First-principles data

* Cs6PtSeI2 (P4mm): r²SCAN+rVV10 first-stage gravimetric iodine release capacity 19.2 %
* KCuCoO3 (C2/c), element: Co: PBEsol+U+V (U and V by linear response) highest PBEsol+U+V on-site magnetic moment 1.75 μB
* CoNi3Be4 (Im-3m): GGA-PBE volume 9 Å³ per atom
* HgCH3Cl (P21/m): HSE06 hybrid DFT calculated smallest direct gap 5.61 eV
* Cs2AgBi (Cmcm): HSEsol ΔEf -0.4 eV atom⁻¹
* Li10Fe2N7 (P1): r2SCAN meta-GGA net magnetic moment μ 0.2 Bohr magnetons per atom
* Li3CuO2 (Ibam): PBEsol, Reuss's bound at 300 K PBEsol Reuss bulk modulus KR at 300 K 77.8 GPa
* RbSn3As3 (Cmc21): r2SCAN meta-GGA ΔEf -0.3 eV atom⁻¹
* Rb2CuTaSe4 (Fddd): r²SCAN+rVV10 volume 30 Å³ per atom; vs experiment: volume = 31.01 Å³/atom (diffraction)
* Cr2SbAsO6 (R3), metal: Li: r2SCAN meta-GGA lower limit of the electrochemical stability window vs. Li 2.65 V, gravimetric lithium storage capacity in the initial reduction step 76 mAh/g
* Ag2MnSnSe4 (I-42m): GGA-PBE ρ_calc 5.31 g/cm3, energy relative to competing phases 42 meV atom⁻¹, energy of cohesion 3.11 eV atom⁻¹, N(EF) 0.02 per eV per atom
* PbCrO(BO3) (Pnma): r2SCAN meta-GGA net magnetic moment μ 0.0 Bohr magnetons per atom